First-principles data

* omeiite (OsAs₂) [Pnnm, orthorhombic], (101) slab: r²SCAN work function 4.97 eV
* sodium palladium indium oxide Na₃PdIn₃O₈ [R-3m, rhombohedral]: HSE06 calculated direct band gap 3.75 eV
* Sr2AuSb [Fm-3m]: r2SCAN+rVV10 (remark: the crystal is unstable) ΔE for decomposition yielding solid Sb 1.62 eV per Sb atom
* calcium nitride Ca₃N₂ [C2/m, monoclinic]: r²SCAN V/N 17.1 Å³/atom
* strontium manganese ruthenium oxide Sr₁₀MnRu₄O₂₀ [I4/m, tetragonal]: r²SCAN (remark: the magnetic order is undecided) magnetic moment per atom 0.37 μB/atom
* Ba2CdAs2 [Cmc21]: HSE06+D3 formation energy per atom -1.13 eV atom⁻¹
* zinc-blende InP [F-43m], (100) surface: r2SCAN+rVV10 surface energy 1.09 J m⁻²; vs lab value: InP (F-43m): surface energy 0.86 J/m² (single crystal, (110) face, indentation bend fracture)
* cesium ruthenium oxide Cs₂RuO₄ [Pnma, orthorhombic]: HSE06 calculated direct band gap 2.68 eV
* SeS₇ [P-1, triclinic]: r2SCAN+rVV10 density 2.38 g/cm3, formation energy with respect to competing phases 22 meV atom⁻¹, crystal binding energy relative to isolated atoms 2.98 eV atom⁻¹
* CaCrO4 [I41/amd]: r²SCAN G-modulus 31 GPa, Young's modulus of elasticity 82 GPa
* Ca2Nb2O7 [P21]: r2SCAN, at 300 K with vibrations phonon-corrected volume V at 300 K from the r2SCAN meta-GGA 12.88 Å³/atom; vs lab value: volume 12.75 Å³/atom (diffraction)
* LiH₂PO₄ [Pna2₁, orthorhombic]: r²SCAN calculated VBM–CBM gap 6.35 eV